Simulation summary

The (100) surface of EuC2 [I4/mmm] (9.5 Å film) was studied in PBEsol, where its average nearest-neighbor distance equals 1.709 Å, its slab thickness between the outermost nuclei equals 7.668 Å and its smallest interatomic separation equals 1.267 Å. a Sn₄Fe(101) slab [P4/mcc, No. 124] (4.2 Å film) was studied in PBEsol, where its average DOS within approximately ±0.2 eV of the Fermi level equals 0.662 states/eV per atom, its spin polarization near the Fermi level equals -34.72 % and its maximum site-projected spin moment equals 1.735 μB. Within rev-vdW-DF2, AlGaPdRu [Pmmm, No. 47] is found to have an average DOS within approximately ±0.4 eV of the Fermi level of 0.322 states/eV per atom. kagome-staircase V₂Ni₃O₈ was studied in r2SCAN+rVV10, where its heat of formation equals -2.01 eV per atom. Within r²SCAN, CaSrBa₂Se₃S [Pm, No. 6] (remark: doubtful) is found to have an average electron effective mass of 0.43 m0. Within MS-PBEl, Al₄Pd₅Mg [P4/mmm, No. 123] (remark: doubtful: it includes the strain energy of another functional's geometry) is found to have a heat of formation of -0.96 eV per atom. Within PBEsol, Mg_In (site 4 of 4) in Ga₂In₄N₃As₃ [P3m1, No. 156] (1 in 16) is found to have a substitutional energy of -1.25 eV. a W₃Ta₄Ti₄(110) slab [C2/m, No. 12] (8.9 Å film) was studied in EAM (force field), where its E_surf equals 2.05 J/m^2. Within r²SCAN, an AlIrLu(10-10) slab [P-62m, No. 189] (6.0 Å film) is found to have an average nearest-neighbor distance of 2.627 Å, a slab thickness between the outermost nuclei of 4.703 Å and a smallest interatomic separation of 2.508 Å. Baᵢ× in Sn₄Au₃CaBa₂ [P-4m2, No. 115] (30-atom cell, from the pure elements) was studied in MACE-MPA-0 (machine-learned potential), where its E_f equals 0.82 eV. Within HSE06, Ga₂SiSe [I-42d, No. 122] is found to have a theoretical band gap Eg of 1.77 eV. Within PBEsol, Cu₂NaKTe₂ [P-3m1, No. 164] is found to have an elastic modulus C13 of 13.01 GPa, an elastic modulus C33 of 31.64 GPa, an elastic modulus C44 of 13.05 GPa, a Voigt-Reuss-Hill Poisson ratio ν_VRH of 0.251, a longitudinal wave speed cL in a polycrystal of 3.587 km/s and a polycrystalline transverse sound velocity of 2.067 km/s. Ni_Al× in AlNi₂Mg [Fm-3m, No. 225] (32-atom cell) was studied in r²SCAN, where its average DOS within approximately ±0.4 eV of the Fermi level equals 0.587 states/eV per atom. Within r2SCAN+rVV10, Mg_Bi (site 1 of 2) in Bi₂MnGeS₆ [R3, No. 146] (1 in 6) (remark: not the ground state; doubtful: the moment doesn't fit the electron count, so bands are partly filled on this k-mesh) is found to have a total magnetic moment per cell of 10.32 μB and a maximum site-projected spin moment of 4.119 μB. Within r²SCAN, a neutral Ag vacancy (site 1 of 3) in Ag6Zn6Sn [C2/m] (26-atom cell) is found to have an average DOS within approximately ±0.4 eV of the Fermi level of 0.274 states/eV per atom. Within r2SCAN+D3(BJ)-ATM, GaInN₂ [Pc, No. 7] is found to have a theoretical widest DOS gap near the Fermi level EF of 0.907 eV and a theoretical ε(lowest unoccupied) − ε(highest occupied) of 0.907 eV. Experimentally, In0.5Ga0.5N (alloy, wurtzite, P63mc) has a band gap of 1.75 eV (film, 295 K, optical absorption). Y₆AsSe₅ [C2/m, No. 12] was studied in r²SCAN, where its a equals 7.073 Å, its lattice parameter b equals 12.24 Å, its unit-cell parameter c equals 7.076 Å, its volumetric mass density equals 5.767 g/cm^3, its average nearest-neighbor distance equals 2.842 Å and its angle β between the conventional lattice vectors a and c equals 109.4 degrees. LN-type SnZnO₃ was studied in HSE06, where its theoretical band gap Eg equals 3.20 eV. In the lab, it shows a band gap of 3.4 eV. a MoNb₂Ti₄(001) slab [P-1, No. 2] (18.1 Å film) was studied in BLYP, where its E_vac − EF equals 3.10 eV. Within HSE06, the (010) surface of ZrO2 [C2/m] (10.4 Å film) is found to have an E_surf of 1.51 J/m^2. In the lab, ZrO2 (monoclinic, P21/c) shows a mean surface energy of 3.4 J/m² (surface enthalpy, anhydrous surface, averaged over facets, calorimetry on nanoparticles). Within r²SCAN, a CoTa₈(110) slab [I4/mmm, No. 139] (6.8 Å film) is found to have an E_vac − EF of 4.90 eV. Within r2SCAN+D3(BJ)-ATM, CuPdHf [P4/nmm, No. 129] is found to have an average DOS within approximately ±0.4 eV of the Fermi level of 0.312 states/eV per atom. The (100) surface of NaAgIn2Te4 [I-42m] (16.0 Å film) was studied in HSE06, where its E_vac − E_CBM equals 4.36 eV. a CuBa₂LiP₂(11-20) slab [P-6m2, No. 187] (6.4 Å film) was studied in r²SCAN, where its E_vac − E_CBM equals 2.17 eV. Within MS1, MoHf₃S₄Te₂Se₂ [Cm, No. 8] is found to have an average DOS within approximately ±0.4 eV of the Fermi level of 0.475 states/eV per atom. Within r²SCAN, Va_Zn× (site 2 of 3) in Zn₃CdMgO₅ [Cm, No. 8] (30-atom cell) is found to have an average outward displacement of the defect's nearest neighbors of 0.229 Å and a largest host-atom relaxation distance of 0.244 Å. Within LDA, Va_F× in CaH₂F₄ [Fddd, No. 70] (28-atom cell, from the pure elements) (remark: doubtful: it includes the strain energy of another functional's geometry) is found to have an E_f of 6.89 eV. Al₄In₂P₃Sb₃ [P3m1, No. 156] was studied in LDA, where its heat of formation equals -0.26 eV per atom. V2Ga3 [P-1] was studied in PBEsol+DMFT, where its long-time d-shell moment in the paramagnet (maximum over sites) equals 0.203 μB, its max. instantaneous d moment equals 1.900 μB and its mass enhancement factor equals 1.275. a Mo₂Nb₆Hf(100) slab [C2/m, No. 12] (9.8 Å film) was studied in HSE06, where its theoretical band gap Eg equals 0.00 eV. Within HSE06, the (001) surface of CaNiSi2 [Cmcm] (5.8 Å film) (remark: doubtful) is found to have an average DOS within approximately ±0.2 eV of the Fermi level of 0.405 states/eV per atom. Within WC, a Zn₂Hg₂S₃Se(010) slab [Cm, No. 8] (8.0 Å film) is found to have a VBM depth below vacuum of 5.72 eV.